First-principles data

HSE06 hybrid DFT predicts that Mg2Zn2STe3 (Pmm2) has a V/N of 28.6 Å³/atom.
BEEF-vdW gives Pb2SnSe2Te (P3m1) a V/N of 32.0 Å³/atom.
DFT-LDA gives TaMo2 (Cmme) a V/N of 15.8 Å³/atom.
mBEEF predicts that AlTiZnGa (Pmmm) has a V/N of 14.9 Å³/atom.
SevenNet-0 (machine-learned potential) gives IrGa2 (Fm-3m) a V/N of 17.5 Å³/atom. Experiment gives IrGa2 (Cmcm) a volume of 15.32 Å³/atom (diffraction).
PET-MAD-S 1.6 (machine-learned potential) gives PbZn3SeTe3 (Pmm2) a V/N of 31.1 Å³/atom.
r2SCAN meta-GGA gives β-Ga2Se3 (Cc) a V/N of 25.2 Å³/atom. As measured, it has a volume of 24.56 Å³/atom (diffraction).
optB88-vdW predicts that Hf2PtTe6 (P-3m1) has a V/N of 30.6 Å³/atom.
r²SCAN+D3(BJ)-ATM predicts that Y2CuAgSn (Pm) has a V/N of 22.2 Å³/atom.
HISS gives Ba2TaSnO6 (P4/mmm) (+1.5% [110] uniaxial strain) a V/N of 14.1 Å³/atom.
GGA-PBEsol predicts that ZnAgIn2Al6 (Amm2) has a V/N of 19.2 Å³/atom.
r2SCAN meta-GGA gives CsBr (P63/mmc) a V/N of 48.8 Å³/atom.
DFT-LDA predicts that Li2PtH6 (Fm-3m) has a V/N of 7.7 Å³/atom.
WC predicts that TaNiSi (F-43m) (at p = 20 GPa) has a V/N of 13.6 Å³/atom.
PET-OMat-S (machine-learned potential) predicts that Zr2Si (P63/mmc) has a V/N of 19.1 Å³/atom. Experiment gives Zr2Si (I4/mcm) a volume of 19.29 Å³/atom (diffraction).
GGA-PBEsol predicts that TaMo3N4 (P-3m1) has a V/N of 10.0 Å³/atom.
PET-OMat-S (machine-learned potential) predicts that Rb2H2Te (C2/c) (+1.6% biaxial strain in the (100) plane) has a V/N of 32.6 Å³/atom.
optB88-vdW gives ZrSnSSe3 (P3m1) (at 1.5 GPa) a V/N of 24.5 Å³/atom.
GGA-PBEsol gives LaZrCu2Ga2 (P-6m2) a V/N of 18.8 Å³/atom.
PET-MAD-S 1.6 (machine-learned potential) gives LaY3Pd4O10 (Pm) (-1.2% biaxial strain in the (001) plane) a V/N of 12.8 Å³/atom.
r²SCAN+D4 gives P (Amm2) a V/N of 21.4 Å³/atom. Measurements on P (Cmce) find a volume of 19.03 Å³/atom (293 K, diffraction).
GGA-PBEsol predicts that Lu2Nb2S3O5 (P1) has a V/N of 15.3 Å³/atom.
HISS predicts that Mg3ZrSc2Pd6 (Immm) has a V/N of 17.1 Å³/atom.
LAK gives Sr2GaO4 (I4/mmm) a V/N of 14.0 Å³/atom.